{"formula": "MnCoPt3Pd3", "sg": "#115", "case": "-1.2% [001] uniaxial strain", "xc": "DFT-PBE", "unit cell dimension a [Å]": 3.915, "c-axis lattice parameter [Å]": 7.723, "density ρ [g cm⁻³]": 14.28, "average nearest-neighbor distance [Å]": 2.739, "distance from manganese to the closest atom in its first coordination shell [Å]": 2.768, "longest Mn bond length in the first coordination shell [Å]": 2.772}
{"formula": "HfGeSi2O8", "sg": "#44", "case": "under 10 GPa pressure", "xc": "DFT-PBEsol", "unit cell dimension a [Å]": 6.076, "b-axis length [Å]": 6.294, "c-axis lattice parameter [Å]": 5.766, "density ρ [g cm⁻³]": 6.556, "average nearest-neighbor distance [Å]": 1.796, "distance from hafnium to the closest atom in its first coordination shell [Å]": 1.990}
{"formula": "IrCoNi2Si4", "sg": "#6", "case": "biaxially strained by -1.2% in the (001) plane", "xc": "DFT-PBEsol", "unit cell dimension a [Å]": 5.184, "b-axis length [Å]": 3.205, "c-axis lattice parameter [Å]": 5.884, "density ρ [g cm⁻³]": 8.168, "average nearest-neighbor distance [Å]": 2.285, "distance from cobalt to the closest atom in its first coordination shell [Å]": 2.291}
{"formula": "orthorhombic germanium(II) sulfide", "sg": "#62", "case": "biaxially strained by +2% in the (100) plane", "xc": "rev-vdW-DF2", "unit cell dimension a [Å]": 10.47, "b-axis length [Å]": 3.759, "c-axis lattice parameter [Å]": 4.363, "density ρ [g cm⁻³]": 4.050, "average nearest-neighbor distance [Å]": 2.458, "distance from germanium to the closest atom in its first coordination shell [Å]": 2.458, "observed": "GeS (orthorhombic layered, Pnma): a = 10.494, b = 3.642, c = 4.305 Å (single crystal, 300 K, single-crystal XRD, on the paper's own axes); unstrained GeS (orthorhombic, B16 type, Pnma): density 4.2 g/cm³"}
{"formula": "WMoO6", "sg": "P21", "case": "-1.5% uniaxial strain along [010]", "xc": "DFT-PBEsol", "unit cell dimension a [Å]": 3.914, "b-axis length [Å]": 7.371, "c-axis lattice parameter [Å]": 7.563, "density ρ [g cm⁻³]": 5.720, "average nearest-neighbor distance [Å]": 1.770, "distance from tungsten to the closest atom in its first coordination shell [Å]": 1.763}
{"formula": "Mo2IrCu", "sg": "Pmm2", "case": "at 2 GPa", "xc": "DFT-PBEsol", "unit cell dimension a [Å]": 2.699, "b-axis length [Å]": 4.349, "c-axis lattice parameter [Å]": 4.747, "density ρ [g cm⁻³]": 13.34, "average nearest-neighbor distance [Å]": 2.673, "distance from iridium to the closest atom in its first coordination shell [Å]": 2.662}
{"formula": "KLaV2O7", "sg": "P4/mmm", "xc": "PBE+U", "unit cell dimension a [Å]": 3.731, "c-axis lattice parameter [Å]": 10.75}
{"formula": "Sn4S5Se3", "sg": "#156", "xc": "PBE+D3(BJ)", "unit cell dimension a [Å]": 3.730, "c-axis lattice parameter [Å]": 23.65, "density ρ [g cm⁻³]": 5.083, "average nearest-neighbor distance [Å]": 2.634, "distance from sulfur to the closest atom in its first coordination shell [Å]": 2.598, "longest S bond length in the first coordination shell [Å]": 2.606}
{"formula": "Ti3IrSi4", "sg": "Pm", "case": "-1.5% uniaxial strain along [100]", "xc": "DFT (r2SCAN)", "unit cell dimension a [Å]": 4.838, "b-axis length [Å]": 3.771, "c-axis lattice parameter [Å]": 6.256, "density ρ [g cm⁻³]": 6.524, "average nearest-neighbor distance [Å]": 2.460, "distance from silicon to the closest atom in its first coordination shell [Å]": 2.405}
{"formula": "tetragonal perovskite lead(II) titanate", "case": "-1.6% [110] uniaxial strain", "xc": "DFT-PBEsol", "unit cell dimension a [Å]": 3.833, "c-axis lattice parameter [Å]": 4.355, "density ρ [g cm⁻³]": 7.868, "average nearest-neighbor distance [Å]": 1.987, "distance from lead to the closest atom in its first coordination shell [Å]": 2.489, "longest Pb bond length in the first coordination shell [Å]": 2.787, "observed": "unstrained PbTiO3 (P4mm): density 7.72 g/cm³ (ceramic); unstrained PbTiO3 (tetragonal perovskite type, P4mm): a = 3.896, c = 4.136 Å"}
{"formula": "Ba2BiNbO6", "sg": "#123", "case": "under 6 GPa pressure", "xc": "DFT-PBEsol", "unit cell dimension a [Å]": 4.221, "c-axis lattice parameter [Å]": 8.416, "density ρ [g cm⁻³]": 7.446, "average nearest-neighbor distance [Å]": 2.220, "distance from barium to the closest atom in its first coordination shell [Å]": 2.966, "longest Ba bond length in the first coordination shell [Å]": 2.995}
{"formula": "NiCrO4 (nickel(II) chromate)", "sg": "#63", "xc": "DFT (r2SCAN)", "unit cell dimension a [Å]": 5.470, "b-axis length [Å]": 8.158, "c-axis lattice parameter [Å]": 6.108, "density ρ [g cm⁻³]": 4.257, "average nearest-neighbor distance [Å]": 1.713, "distance from nickel to the closest atom in its first coordination shell [Å]": 1.975, "observed": "a = 5.484, b = 8.22, c = 6.127 Å (diffraction, on the paper's own axes)"}
{"formula": "Hg3Te2S", "sg": "#139", "case": "under 3 GPa pressure", "xc": "DFT (r2SCAN)", "unit cell dimension a [Å]": 4.142, "c-axis lattice parameter [Å]": 17.47, "density ρ [g cm⁻³]": 9.854, "average nearest-neighbor distance [Å]": 2.771, "mean bond length between the Hg site and its 6 nearest neighbours [Å]": 2.925}
{"formula": "LiMnRhO4", "sg": "#74", "case": "-1% [100] uniaxial strain", "xc": "DFT-PBEsol", "unit cell dimension a [Å]": 5.659, "b-axis length [Å]": 6.083, "c-axis lattice parameter [Å]": 8.212, "density ρ [g cm⁻³]": 5.375, "average nearest-neighbor distance [Å]": 1.924, "distance from manganese to the closest atom in its first coordination shell [Å]": 1.896}
{"formula": "Ni4N (tetranickel nitride)", "sg": "#215", "xc": "DFT-PBE", "unit cell dimension a [Å]": 3.779, "density ρ [g cm⁻³]": 7.652, "average nearest-neighbor distance [Å]": 1.755, "smallest separation between any nickel atom and another atom [Å]": 1.755}
{"formula": "MnP-type platinum monosilicide", "xc": "DFT-PBEsol", "unit cell dimension a [Å]": 5.591, "b-axis length [Å]": 3.608, "c-axis lattice parameter [Å]": 5.928, "density ρ [g cm⁻³]": 12.40, "average nearest-neighbor distance [Å]": 2.426, "distance from platinum to the closest atom in its first coordination shell [Å]": 2.426, "observed": "a = 5.577 Å (diffraction, on the paper's own axes), density 12.4 g/cm³ (300 K)"}
{"formula": "Pt6ZnSn", "sg": "P4/mmm", "case": "-1.2% uniaxial strain along [001]", "xc": "DFT-PBE", "unit cell dimension a [Å]": 5.674, "c-axis lattice parameter [Å]": 3.949, "density ρ [g cm⁻³]": 17.69, "average nearest-neighbor distance [Å]": 2.796, "distance from tin to the closest atom in its first coordination shell [Å]": 2.837, "longest Sn bond length in the first coordination shell [Å]": 2.844}
{"formula": "KH2PO3S", "sg": "#8", "case": "biaxially strained by +3% in the (100) plane", "xc": "DFT-PBEsol", "unit cell dimension a [Å]": 6.328, "b-axis length [Å]": 6.442, "c-axis lattice parameter [Å]": 6.085, "density ρ [g cm⁻³]": 2.163, "average nearest-neighbor distance [Å]": 1.507, "distance from potassium to the closest atom in its first coordination shell [Å]": 2.846, "observed": "KH2PO3S (Cm): a = 6.549, b = 6.317, c = 5.894 Å (293 K, X-ray diffraction, on the paper's own axes)"}
{"formula": "zinc blende ZnS", "sg": "#216", "xc": "DFT (r2SCAN)", "unit cell dimension a [Å]": 5.377, "density ρ [g cm⁻³]": 4.162, "average nearest-neighbor distance [Å]": 2.328, "observed": "a = 5.41 Å (cubic, 300 K), density 4.09 g/cm³ (α, cubic, 293 K)"}
{"formula": "ScTaC2", "sg": "#166", "case": "biaxially strained by +1.6% in the (0001) plane", "xc": "DFT-PBEsol", "unit cell dimension a [Å]": 3.221, "c-axis lattice parameter [Å]": 15.62, "density ρ [g cm⁻³]": 8.873, "average nearest-neighbor distance [Å]": 2.248, "distance from tantalum to the closest atom in its first coordination shell [Å]": 2.226, "longest Ta bond length in the first coordination shell [Å]": 2.226}
{"formula": "HfZrTiSiO8", "sg": "#119", "case": "biaxially strained by +2% in the (110) plane", "xc": "DFT-PBE", "unit cell dimension a [Å]": 6.734, "c-axis lattice parameter [Å]": 6.338, "density ρ [g cm⁻³]": 5.478, "average nearest-neighbor distance [Å]": 1.803, "distance from silicon to the closest atom in its first coordination shell [Å]": 1.659, "longest Si bond length in the first coordination shell [Å]": 1.659}
{"formula": "TaNbN2", "sg": "#156", "xc": "DFT-PBEsol", "unit cell dimension a [Å]": 3.139, "c-axis lattice parameter [Å]": 6.017, "density ρ [g cm⁻³]": 9.765, "average nearest-neighbor distance [Å]": 1.970}
{"formula": "ScTaMo2", "sg": "#10", "case": "biaxially strained by +2% in the (001) plane", "xc": "DFT-PBE", "unit cell dimension a [Å]": 2.894, "b-axis length [Å]": 4.569, "c-axis lattice parameter [Å]": 5.450, "density ρ [g cm⁻³]": 9.736, "average nearest-neighbor distance [Å]": 2.797, "distance from tantalum to the closest atom in its first coordination shell [Å]": 2.784}
{"formula": "PrTiO3", "sg": "#167", "case": "biaxially strained by -2% in the (0001) plane", "xc": "DFT-PBE", "unit cell dimension a [Å]": 5.471, "c-axis lattice parameter [Å]": 13.82, "density ρ [g cm⁻³]": 6.582, "average nearest-neighbor distance [Å]": 2.071, "distance from titanium to the closest atom in its first coordination shell [Å]": 1.975, "longest Ti bond length in the first coordination shell [Å]": 1.975}